crystal; symmetry; case; experiment; functional; remark; result
Al₃PSb₂; P3m1; -0.8% [0001] uniaxial strain; -; HSE06; -; calculated minimum direct band gap 0.922 eV
V2Rh3Ir3; P-6m2; -; -; LDA; doubtful: it includes the strain energy of another functional's geometry; formation energy per atom -0.47 eV per atom
Cd₂MgSe₄Zn; Pm; -; -; PBEsol; without LO-TO splitting; maximum zone-center phonon frequency (no LO-TO splitting) 275 1/cm
Hf2ZrS2Te4; C2/m; -; -; rVV10; -; volume per atom 29.0 Å³ per atom
ordered BeS₀.₅Se₀.₅; I-42d; external pressure of 10 GPa; -; PBEsol; -; volume per atom 14.2 Å³ per atom
Ga₂O₇Si₂; C2/m; -; -; r2SCAN; -; formation energy per atom -2.57 eV per atom
BeSe₂Zn; I-42d; -; -; PET-MAD-S 1.6 (machine-learned potential); -; highest phonon frequency at q = 0 for the cell used in the calculation 515.5 1/cm
C₂H₆Zn; P2₁/c; external pressure of 0.5 GPa; -; HSE06+BSE; -; "exciton binding energy (lowest direct state) 1.319 eV; E_opt (first bright exciton) 4.784 eV; index of refraction at 589 nm (excitons included) 1.894"
CdGaNaTe₃; Cm; -; -; TPSSh; -; calculated minimum direct band gap 1.277 eV
As₂Hg₃I₂; C2/m; external pressure of 1 GPa; -; r2SCAN+D3(BJ); -; volume per atom 30.0 Å³ per atom
CuSnF6; P-1; -4.5% uniaxial strain along [010]; unstrained CuSnF6 (P-1): volume 13.44 Å³/atom (diffraction); r2SCAN+rVV10; -; volume per atom 12.2 Å³ per atom
Ag₂CuGeTe₄; I-42m; -; -; HSE06; -; density of states within about 0.2 eV of the Fermi energy 0.420 states/eV per atom
BaCdCl₂O₂Pb; Cm; -; -; SCAN+rVV10; -; hole conductivity effective mass (directional harmonic mean) 2.055 m₀
Sr2CrSbO6; C2/m; -; -; HSE06; -; calculated bandgap 3.12 eV
BaCu₂Ni; R3m; -; -; PET-OMat-S (machine-learned potential); -; lowest zone-centre optic mode frequency (negative when imaginary) 47.40 1/cm
CsKLi2Te2; P4mm; -; -; PBEsol; -; formation energy per atom -1.07 eV per atom
CHf₃N₃Zr; I4mm; using the Hf₃TiCN₃ cell parameters; -; HSE06; -; density of states within about 0.2 eV of the Fermi energy 0.211 states/eV per atom
S₅Sn₄; I4/m; (110)-plane biaxial strain: +2.4%, cell clamped out of plane; -; r2SCAN+D3(BJ); -; "density of states within about 0.2 eV of the Fermi energy 0.412 states/eV per atom; energy relative to the unstrained structure 10.35 meV atom⁻¹; mean biaxial stress (tension positive) 2.666 GPa"
GaAl6P7; R3m; -; -; PET-OMat-S (machine-learned potential); -; "G_Hill 47.68 GPa; Hill Young's modulus EH 119.6 GPa; elastic modulus C11 153.0 GPa; elastic modulus C12 49.96 GPa; elastic modulus C13 40.13 GPa; elastic modulus C33 163.1 GPa"
AlCo₂Si₂; P-3m1; -0.75% isotropic strain within the (10-10) plane; -; HSE12s; -; lowest zone-centre optic mode frequency (negative when imaginary) 236.4 1/cm
Cd3S2Te; P3m1; -; -; r2SCAN; -; "lattice parameter a 4.311 Å; cell length c 10.60 Å; ρ 5.149 g/cm3; avg. NN distance rNN 2.588 Å"
PdTe₅; Cmmm; external pressure of 1.5 GPa; -; r2SCAN-L; doubtful; density of states within about 0.2 eV of the Fermi energy 0.361 states/eV per atom
Ge₄NiPtY₂Zn₂; C222; -; -; r2SCAN+rVV10; -; volume per atom 17.2 Å³ per atom
HgMg3Se3Te; P3m1; +1.2% biaxial strain in the (11-20) plane; -; PET-OMat-S+D3(BJ) (machine-learned potential); -; volume per atom 28.4 Å³ per atom
MgZn3SeTe2S; Pm; -; -; PET-OMat-S (machine-learned potential); without LO-TO splitting; maximum zone-center phonon frequency (no LO-TO splitting) 345 1/cm
Cd₃MgSe₆Zn₂; P3m1; -; -; TM; -; conduction-band effective mass 0.11 m₀
NiB; I41/amd; -; NiB (orthorhombic, Cmcm): formation enthalpy -46.4 kJ/mol (298 K); LDA; -; formation energy per atom -0.28 eV per atom
CaCrMnP₂; I-4m2; -; -; HSE06; doubtful: it relaxed to a cell whose proportions differ from the given one's by over 8%; volume per atom 17.7 Å³ per atom
K₃Sc₃SeTe₅; Cm; -; -; TM; doubtful; conduction-band effective mass 0.62 m₀
NW₂; P6₃/mmc; (0001)-plane biaxial strain: +1.6%, cell clamped out of plane; -; r2SCAN; without LO-TO splitting; maximum zone-center phonon frequency (no LO-TO splitting) 541 1/cm
ScHf3C2S2; P3m1; -; -; r2SCAN; -; density of states within about 0.2 eV of the Fermi energy 0.327 states/eV per atom
Co₃GeRuSi₃; R3; -; -; PBEsol+SOC; -; calculated bandgap 0.00 eV